Task: estimate the PW91 result for HfGa2 (space group P6/mmm).
Answer: volume 17.6 Å³/atom
Experiment gives HfGa2 (I41/amd) a volume of 17.36 Å³/atom (diffraction).

Q: What does DFT (PBE) give for zinc blende BeSe?
A: The volume is 17.4 Å³/atom.